LAK gives orthorhombic tungsten ditelluride (remark: without LO-TO splitting) a highest Γ-point phonon frequency of 235 cm-1.

Experimentally, Ag2WO4 (Fd-3m) has a highest zone-centre phonon of 912 cm⁻¹ (powder, micro-Raman). revPBE gives silver(I) tungstate (Ag$_2$WO$_4$) (No. 34) (remark: without LO-TO splitting) a highest Γ-point phonon frequency of 864 cm-1.

Experiment gives LiCoO2 (R-3m) a highest zone-centre phonon of 595 cm⁻¹ (rhombohedral layered, Raman spectroscopy). AM05 predicts that HT-LCO (remark: without LO-TO splitting) has a highest Γ-point phonon frequency of 582 cm-1.

r²SCAN gives Li2ZrF6 (P-31m) (remark: without LO-TO splitting) a highest Γ-point phonon frequency of 579 cm-1.

In the lab, SrO (Fm-3m) shows a highest zone-centre phonon of 224 cm⁻¹. LAK gives rock salt strontium oxide (remark: without LO-TO splitting) a highest Γ-point phonon frequency of 228 cm-1.

When K3SbS4 (Cmc21) is measured, the highest zone-centre phonon is 390 cm⁻¹ (powder, Raman). PBEsol, harmonic, on the crystal relaxed again in that predicts that orthorhombic potassium thioantimonate (remark: without LO-TO splitting) has a highest Γ-point phonon frequency of 369 cm-1.

In experiments on PbMoO4 (I41/a), the highest zone-centre phonon is 876 cm⁻¹ (tetragonal wulfenite, powder, Raman spectroscopy). BLYP predicts that wulfenite (PbMoO4) (I41/a) (remark: without LO-TO splitting) has a highest Γ-point phonon frequency of 841 cm-1.

In the lab, Sb2Te3 (R-3m) shows a highest zone-centre phonon of 165 cm⁻¹ (rhombohedral, Raman spectroscopy). r2SCAN+rVV10, harmonic gives rhombohedral Sb2Te3 (R-3m) (remark: without LO-TO splitting) a highest Γ-point phonon frequency of 173 cm-1.

Experimentally, ZnFe2O4 (Fd-3m) has a highest zone-centre phonon of 647 cm⁻¹ (spinel, 300 K, Raman spectroscopy). r2SCAN+D4 predicts that franklinite (zinc ferrite) (remark: without LO-TO splitting) has a highest Γ-point phonon frequency of 637 cm-1.

Experiment gives ZnCo2O4 (spinel, Fd-3m) a highest zone-centre phonon of 686.31 cm⁻¹ (A1g, Raman-active modes only, cation-disordered electrodeposited film). PET-OMat, harmonic, on a structure that the potential relaxed and DFT didn't predicts that ZnCo2O4 (Fd-3m) (remark: without LO-TO splitting) has a highest Γ-point phonon frequency of 685 cm-1.

When Cu3N (cubic anti-ReO3, Pm-3m) is measured, the highest zone-centre phonon is 629.1 cm⁻¹ (film, FTIR reflectivity and transmissivity). RPBE gives copper(I) nitride (Cu$_3$N) (No. 221) (remark: without LO-TO splitting) a highest Γ-point phonon frequency of 596 cm-1.

In experiments on ZnF2 (P42/mnm), the highest zone-centre phonon is 522 cm⁻¹ (polarized Raman scattering at room temperature). PET-OMAD, harmonic, on a structure that the potential relaxed and DFT didn't gives rutile zinc fluoride (remark: without LO-TO splitting) a highest Γ-point phonon frequency of 502 cm-1.